Computed values

## NiAs-type SnCu (P63/mmc, No. 194), uniaxial strain ε = -0.5% along [0001]
DFT-r2SCAN results
average strain perpendicular to the loading direction: 0.113 %

## Fe2PtPd (P4/mmm), -3% biaxial strain in the (100) plane, other dimensions held
DFT-PBEsol results
average nearest-neighbor distance ⟨d_NN⟩: 2.568 Å
d_min(Pt–first shell): 2.568 Å
largest Pt–ligand distance in the first coordination shell: 2.642 Å

## CoAgAl2 (P3m1, No. 156)
EAM (force field) results
remark: doubtful: it relaxed to a cell whose proportions differ from the given one's by over 8%
elastic stiffness constant C44: 29.80 GPa

## Sr2NbSnO6 (I4/m, No. 87)
MACE-MPA-0 (machine-learned potential) results
remark: without LO-TO splitting
highest phonon wavenumber at q = 0 (without LO–TO splitting): 522 cm-1

## TiSiO4 (P-3m1, No. 164)
DFT-r2SCAN results
unit-cell edge length a: 5.423 Å
lattice constant c: 9.501 Å
D_calc: 1.920 g cm⁻³
average nearest-neighbor distance ⟨d_NN⟩: 1.686 Å

## WZ GaAs, ε = +3.6% along [0001], all other strain components zero
GFN1-xTB (tight binding) results
remark: without LO-TO splitting
highest phonon wavenumber at q = 0 (without LO–TO splitting): 208 cm-1
observed: GaAs (P63mc): highest zone-centre phonon = 267 cm⁻¹ (nanostructure, Raman scattering at room temperature)

## ordered Cd0.5Hg0.5S (P3m1, No. 156), (10-10) biaxial strain, ε = -1.2%
Stillinger-Weber (force field) results
strain energy per atom: 2.758 meV/atom
mean biaxial stress (tension positive): -1.489 GPa

## Sc6BSnSi (P-6, No. 174)
revPBE results
formation enthalpy: -0.4 eV atom⁻¹

## ZrS2 (P42/nmc, No. 137)
PBE+D3(BJ) results
formation enthalpy: -1.5 eV atom⁻¹
observed: ZrS2 (P-3m1): formation enthalpy = -138 kcal/mol (298 K)

## B20 PtAl (P213)
DFT (LDA) results
volume: 14 A^3/atom

## CaPtF6 (R-3, No. 148)
DFT-PBE results
min. optical phonon freq. at Γ (imag. as negative): 82.10 cm-1
average electronic part of the relative permittivity: 2.399
directionally averaged long-wavelength refractive index: 1.549
birefringence Δn (n_e − n_o): 0.022

## CdSn5S6 (Pm, No. 6), (010) biaxial strain, ε = +0.75%
rVV10 results
volume: 25 A^3/atom